Compound	Symmetry	Method	Atomic volume [Å^3/atom]	experimental value
MgZn$_{2}$As$_{2}$	P-3m1	HSEsol	18.7	-
CuBe$_{2}$GaSe$_{4}$	I-42m	DFT (r2SCAN)	19.4	-
HgCdAsBr	Pmc21	r2SCAN+rVV10	30.6	-
V$_{2}$Os$_{7}$C	P6$_{3}$/mmc	DFT (r2SCAN)	12.9	-
AlP	Iba2	DFT (r2SCAN)	21.1	-
Co$_{2}$MnGa$_{2}$O$_{8}$	C2/m	r2SCAN+U	10.2	-
Rb2BaPdV2O8	P-1	r2SCAN+rVV10	16.1	-
YZn3	Pnma	DFT (r2SCAN)	18.1	volume 18.62 Å³/atom (diffraction)
RbBaSnNbO$_{6}$	P4/nmm	DFT (r2SCAN)	13.7	-
MgBr2	P42/mnm	hybrid DFT (HSE06)	27.1	-
CsGeBi	C222$_{1}$	r2SCANh	40.6	-
orthorhombic PrNiO$_{3}$	-	DFT (r2SCAN)	11.1	volume 11.08 Å³/atom (diffraction)
brannerite-type MgV$_{2}$O$_{6}$	-	DFT (r2SCAN)	11.2	volume 11.28 Å³/atom (diffraction)
Li$_{4}$Ag$_{2}$Te$_{3}$	P-3m1	r2SCAN+D4	23.2	-
CaDy$_{16}$HfSe$_{8}$S$_{19}$	Cm	DFT (r2SCAN)	27.2	-
chalcopyrite LiInTe$_{2}$	I-42d	DFT (r2SCAN)	33.4	-